First-principles data

VZn3 (space group Pm-3m)
functional: PBEsol
elastic constant C44: 98.82 GPa
Poisson's ratio from the Hill-averaged bulk and shear moduli: 0.265
v_L (polycrystal): 5.527 km s⁻¹
transverse sound velocity v_t of the polycrystalline aggregate: 3.125 km s⁻¹
θ_D from elastic constants: 436.2 K

W3Ni (space group Pm-3m)
functional: r2SCAN
elastic constant C44: 157.1 GPa
Drude ħω_p (rms average over x, y and z): 6.773 eV
bulk resistivity × MFP, directional mean: 6.912 10⁻¹⁶ Ω m²
Poisson's ratio from the Hill-averaged bulk and shear moduli: 0.370
v_L (polycrystal): 4.788 km s⁻¹
transverse sound velocity v_t of the polycrystalline aggregate: 2.177 km s⁻¹

hexagonal-diamond Ge (space group P63/mmc), at 3 gigapascals
functional: PBEsol
elastic constant C44: 39.38 GPa
Poisson's ratio from the Hill-averaged bulk and shear moduli: 0.251
v_L (polycrystal): 5.161 km s⁻¹
transverse sound velocity v_t of the polycrystalline aggregate: 2.976 km s⁻¹
θ_D from elastic constants: 351.8 K
expt.: Ge (Fd-3m) at ambient pressure: Poisson's ratio 0.207 (isotropic average of measured elastic constants), longitudinal speed of sound 5.41 km/s; Ge (cubic, Fd-3m) at ambient pressure: transverse speed of sound 3.2 km/s; Ge (phase not stated) at ambient pressure: Debye temperature 374 K (listed as high-temperature value)

KCl, at 4 gigapascals
functional: PBEsol
elastic constant C44: 4.20 GPa
Poisson's ratio from the Hill-averaged bulk and shear moduli: 0.348
expt.: KCl (Fm-3m) at ambient pressure: C44 6.3 GPa (300 K), Poisson's ratio 0.274 (300 K, isotropic average from elastic constants)

PdCuSn2 (space group P-3m1)
functional: MACE-MPA-0 (machine-learned potential)
elastic constant C44: 35.71 GPa
Poisson's ratio from the Hill-averaged bulk and shear moduli: 0.375
v_L (polycrystal): 3.629 km s⁻¹
transverse sound velocity v_t of the polycrystalline aggregate: 1.622 km s⁻¹
θ_D from elastic constants: 200.4 K

HfPtSi (space group F-43m)
functional: rSCAN
elastic constant C44: 90.41 GPa
Poisson's ratio from the Hill-averaged bulk and shear moduli: 0.315
v_L (polycrystal): 4.791 km s⁻¹
transverse sound velocity v_t of the polycrystalline aggregate: 2.489 km s⁻¹
θ_D from elastic constants: 313.1 K

Ti2TaRu3 (space group P4/mmm)
functional: PET-OMat-S (machine-learned potential)
elastic constant C44: 87.33 GPa
Poisson's ratio from the Hill-averaged bulk and shear moduli: 0.320
v_L (polycrystal): 5.630 km s⁻¹
transverse sound velocity v_t of the polycrystalline aggregate: 2.899 km s⁻¹
θ_D from elastic constants: 391.4 K

CaCP2 (space group R-3m)
functional: LDA
elastic constant C44: -2.94 GPa

SnGeSi4 (space group I-4m2)
functional: PET-OMAD-S (machine-learned potential)
elastic constant C44: 45.79 GPa
Poisson's ratio from the Hill-averaged bulk and shear moduli: 0.284
empirically estimated Vickers hardness: 5.626 GPa
v_L (polycrystal): 5.749 km s⁻¹
transverse sound velocity v_t of the polycrystalline aggregate: 3.159 km s⁻¹
θ_D from elastic constants: 371.3 K

TaRhRu2 (space group P4/mmm)
functional: PET-OMat-S (machine-learned potential)
elastic constant C44: 168.8 GPa
Poisson's ratio from the Hill-averaged bulk and shear moduli: 0.300
v_L (polycrystal): 5.499 km s⁻¹
transverse sound velocity v_t of the polycrystalline aggregate: 2.941 km s⁻¹
θ_D from elastic constants: 398.6 K

LaCdGe (space group P63mc)
functional: PET-OMAD-S (machine-learned potential)
elastic constant C44: 44.07 GPa
Poisson's ratio from the Hill-averaged bulk and shear moduli: 0.255
v_L (polycrystal): 3.963 km s⁻¹
transverse sound velocity v_t of the polycrystalline aggregate: 2.273 km s⁻¹
θ_D from elastic constants: 256.8 K

AuInO2 (space group P63/mmc)
functional: PBEsol
elastic constant C44: 16.44 GPa
Poisson's ratio from the Hill-averaged bulk and shear moduli: 0.384
v_L (polycrystal): 4.317 km s⁻¹
transverse sound velocity v_t of the polycrystalline aggregate: 1.877 km s⁻¹
θ_D from elastic constants: 257.8 K